- AlCoHfRh [P4mm], constrained to the TiRhCoAl lattice: PBE electronic DOS in a window of about ±0.2 eV centered on the Fermi energy 0.552 states/eV per atom, mean Fermi speed 3.372 10⁵ m/s
- antiperovskite La3AlN [Pm-3m], on the lattice of La3InN: RPBE electronic DOS in a window of about ±0.2 eV centered on the Fermi energy 0.512 states/eV per atom
- NiSi2 [Fm-3m], external pressure of 2 GPa: PBEsol electronic DOS in a window of about ±0.2 eV centered on the Fermi energy 0.292 states/eV per atom, mean Fermi speed 6.510 10⁵ m/s, ħω_p (directional average) 5.498 eV, direction-averaged ρλ 12.98 10⁻¹⁶ Ω m² [experimental value: NiSi2 (Fm-3m) at ambient pressure: plasma energy 4.6 eV (Drude fit to optical constants)]
- AgPdSn2 [P-3m1], constrained to the PdNiSn2 lattice: PBEsol electronic DOS in a window of about ±0.2 eV centered on the Fermi energy 0.299 states/eV per atom, mean Fermi speed 11.01 10⁵ m/s, ħω_p (directional average) 7.719 eV, basal-plane Drude plasma energy ħω_p 8.220 eV, c-axis unscreened plasma energy 6.604 eV, direction-averaged ρλ 10.04 10⁻¹⁶ Ω m²
- hcp Re [P63/mmc], +2.4% biaxial strain in the (0001) plane, other dimensions held: revPBE electronic DOS in a window of about ±0.2 eV centered on the Fermi energy 0.888 states/eV per atom
- WSi [Pm-3m], on the lattice of RuSi: r2SCAN electronic DOS in a window of about ±0.2 eV centered on the Fermi energy 0.930 states/eV per atom, mean Fermi speed 5.308 10⁵ m/s, ħω_p (directional average) 9.113 eV, direction-averaged ρλ 3.979 10⁻¹⁶ Ω m²
- NiAs-type SnCu [P63/mmc], -1% uniaxial strain along [0001]: LDA electronic DOS in a window of about ±0.2 eV centered on the Fermi energy 0.315 states/eV per atom, mean Fermi speed 11.77 10⁵ m/s, energy relative to the unstrained structure 0.948 meV atom⁻¹
- B2 AlRu [Pm-3m]: PBE electronic DOS in a window of about ±0.2 eV centered on the Fermi energy 0.791 states/eV per atom, mean Fermi speed 5.567 10⁵ m/s, ħω_p (directional average) 7.832 eV, direction-averaged ρλ 5.574 10⁻¹⁶ Ω m²
- CInNb2 MAX phase [P63/mmc]: r2SCAN electronic DOS in a window of about ±0.2 eV centered on the Fermi energy 0.428 states/eV per atom
- hcp Hf [P63/mmc], +1.5% shear strain between [0001] and [11-20]: r2SCAN electronic DOS in a window of about ±0.2 eV centered on the Fermi energy 0.673 states/eV per atom, ħω_p (directional average) 4.269 eV, direction-averaged ρλ 14.09 10⁻¹⁶ Ω m², energy relative to the unstrained structure 0.928 meV atom⁻¹, stress in shear 0.903 GPa
- BV [Cmcm], constrained to the NiB lattice: r2SCAN electronic DOS in a window of about ±0.2 eV centered on the Fermi energy 0.233 states/eV per atom, mean Fermi speed 3.898 10⁵ m/s, ħω_p (directional average) 4.000 eV, direction-averaged ρλ 14.68 10⁻¹⁶ Ω m²
- hcp Mg [P63/mmc]: PBE electronic DOS in a window of about ±0.2 eV centered on the Fermi energy 0.422 states/eV per atom, ħω_p (directional average) 7.770 eV, basal-plane Drude plasma energy ħω_p 7.553 eV, c-axis unscreened plasma energy 8.187 eV, direction-averaged ρλ 9.609 10⁻¹⁶ Ω m², ρ0λ within the basal plane 9.884 10⁻¹⁶ Ω m²
- LuRu2Si2 [I4/mmm], constrained to the LaRu2Si2 lattice: LAK electronic DOS in a window of about ±0.2 eV centered on the Fermi energy 0.495 states/eV per atom
- MoN3W2 [P-6m2]: PBEsol electronic DOS in a window of about ±0.2 eV centered on the Fermi energy 0.541 states/eV per atom, shear modulus (VRH average) 167.2 GPa, Young's modulus E in the Hill approximation 438.5 GPa, second-order elastic constant C11 671.6 GPa, second-order elastic constant C12 206.7 GPa, second-order elastic constant C13 251.9 GPa
- CVW [I-4m2]: r2SCAN electronic DOS in a window of about ±0.2 eV centered on the Fermi energy 0.659 states/eV per atom, shear modulus (VRH average) 123.9 GPa, Young's modulus E in the Hill approximation 316.6 GPa, second-order elastic constant C11 572.3 GPa, second-order elastic constant C12 140.4 GPa, second-order elastic constant C13 158.7 GPa
- CdTi2 [I4/mmm]: PBE electronic DOS in a window of about ±0.2 eV centered on the Fermi energy 0.660 states/eV per atom